{"formula": "YAl3P2N2", "sg": "Cm", "xc": "vdW-DF-C09", "effective mass of electrons [mₑ]": 0.36}
{"formula": "cubic SrTiO3", "sg": "Pm-3m", "case": "substitutional La impurity at the Sr site (La_Sr), 1-in-8 replacement", "xc": "PBE", "remark": "doubtful: it includes the strain energy of another functional's geometry", "substitution energy E_sub [eV]": -1.0}
{"formula": "tungsten molybdenum sulfide WMoS4", "sg": "P-3m1", "case": "neutral Mo interstitial (Mo_i), 48-atom host supercell", "xc": "r2SCAN+rVV10", "remark": "doubtful: the moment doesn't fit the electron count, so bands are partly filled on this k-mesh", "net spin magnetisation per cell [μ_B]": 0.875, "largest local spin magnetic moment μ_spin [μ_B]": 0.263}
{"formula": "corundum-type In2S3", "case": "(0001) surface, 8.9 Å slab", "xc": "PBEsol", "ionisation energy [eV]": 6.8}
{"formula": "Ni3Cu2Al5", "sg": "P4/mmm", "xc": "PET-OMat-S (machine-learned potential)", "VRH shear modulus G [GPa]": 60.00, "Young's modulus (Voigt–Reuss–Hill average) [GPa]": 157.6, "elastic modulus C11 [GPa]": 177.8, "elastic modulus C12 [GPa]": 125.4, "elastic modulus C13 [GPa]": 122.2, "elastic modulus C33 [GPa]": 170.7}
{"formula": "hexagonal MoTe2", "case": "neutral H interstitial (H_i), Te-rich environment, 24 atoms per supercell", "xc": "LDA", "remark": "doubtful: it includes the strain energy of another functional's geometry", "E_form [eV]": 0.3}
{"formula": "NiCuSi", "sg": "F-43m", "case": "(110) surface, 3.8 Å film", "xc": "PBEsol", "electron work function [eV]": 4.6}
{"formula": "titanium sulfide TiS", "sg": "P63/mmc", "case": "(10-10) surface, 5.5 Å slab", "xc": "LDA", "density of states N(E) averaged over approximately EF ± 0.2 eV [states/eV per atom]": 0.660}
{"formula": "GeSi3C3Sn", "sg": "Pm", "xc": "PBE", "density of states N(E) averaged over approximately EF ± 0.4 eV [states/eV per atom]": 0.084}
{"formula": "PbSiGe2", "sg": "P3m1", "case": "(11-20) surface, 6.2 Å slab", "xc": "PBEsol", "electron work function [eV]": 4.5}
{"formula": "Si2P2O", "sg": "Cmc21", "xc": "PBE", "V/N [Å³ per atom]": 19}
{"formula": "zinc arsenide ZnAs", "sg": "Pbca", "case": "substitutional Ga impurity at the Zn site (Ga_Zn), 6.25% Ga substitution", "expt.": "undoped ZnAs (Pbca): band gap = 0.9 eV (diffuse reflectance)", "xc": "LDA", "calculated max. energy gap near EF [eV]": 0.244, "calculated occupied-unoccupied gap [eV]": 0.000}
{"formula": "MgCdZnO3", "sg": "P3m1", "case": "(11-20) surface, 5.0 Å film", "xc": "PBEsol", "average nearest-neighbor distance ⟨dNN⟩ [angstrom]": 1.932, "extent of the slab's atomic coordinates along the surface normal [angstrom]": 3.654, "shortest interatomic distance d_min [angstrom]": 1.844}
{"formula": "B31 NiSi", "case": "(110) surface, 5.6 Å slab", "xc": "PBEsol", "surface energy γ [J m⁻²]": 2.3}
{"formula": "KSrCO3F", "sg": "P-6m2", "expt.": "optical gap = 6.36 eV (single crystal, UV transmission cut-off wavelength)", "xc": "r2SCAN", "calculated Eg (direct) [eV]": 4.723}
{"formula": "intermetallic PtCdAl2", "sg": "P-3m1", "case": "(10-10) surface, 3.6 Å slab", "xc": "PBEsol", "surface energy γ [J m⁻²]": 1.1}
{"formula": "tin carbide SnC7", "sg": "P-43m", "case": "substitutional Al impurity at the Sn site (Al_Sn), 1-in-4 replacement", "xc": "r2SCAN+D3(BJ)", "substitution energy E_sub [eV]": -4.5}
{"formula": "Cd4Se3S", "sg": "P-43m", "case": "neutral Cd vacancy defect (Vac_Cd), 32-atom supercell, elemental reference states", "xc": "revTPSS", "remark": "doubtful: it includes the strain energy of another functional's geometry", "E_form [eV]": 3.1}
{"formula": "InAl4BN6", "sg": "Cm", "xc": "PBE", "remark": "doubtful: it includes the strain energy of another functional's geometry", "energy of mixing ΔE_mix (reference states: InAl5N6 and InB5N6, both in space group Cm) [meV per atom]": 105.6}
{"formula": "Hg5SeTe4", "sg": "Cm", "case": "(010) surface, 6.8 Å slab", "xc": "PBE+D3(BJ)", "calculated band-gap energy [eV]": 0.9}
{"formula": "Ge3Si2C3", "sg": "P3m1", "case": "(11-20) surface, 8.2 Å film", "xc": "PBEsol", "electron work function [eV]": 4.6}
{"formula": "indium gallium aluminum arsenide InGaAlAs3", "sg": "P3m1", "case": "(11-20) surface, 6.2 Å slab", "xc": "LDA", "remark": "doubtful: it includes the strain energy of another functional's geometry", "surface energy γ [J m⁻²]": 0.8}
{"formula": "hafnium zirconium chloride HfZrCl8", "sg": "P2", "xc": "PBE", "remark": "doubtful", "effective mass of electrons [mₑ]": 5.73}
{"formula": "In6PSb5", "sg": "P-3m1", "case": "substitutional Sn impurity at the Sb site (Sn_Sb) (site 2 of 3), 20% Sn substitution", "xc": "PW91", "remark": "doubtful: the k-mesh, or the interpolation on it, may be too coarse", "density of states N(E) averaged over approximately EF ± 0.4 eV [states/eV per atom]": 0.546}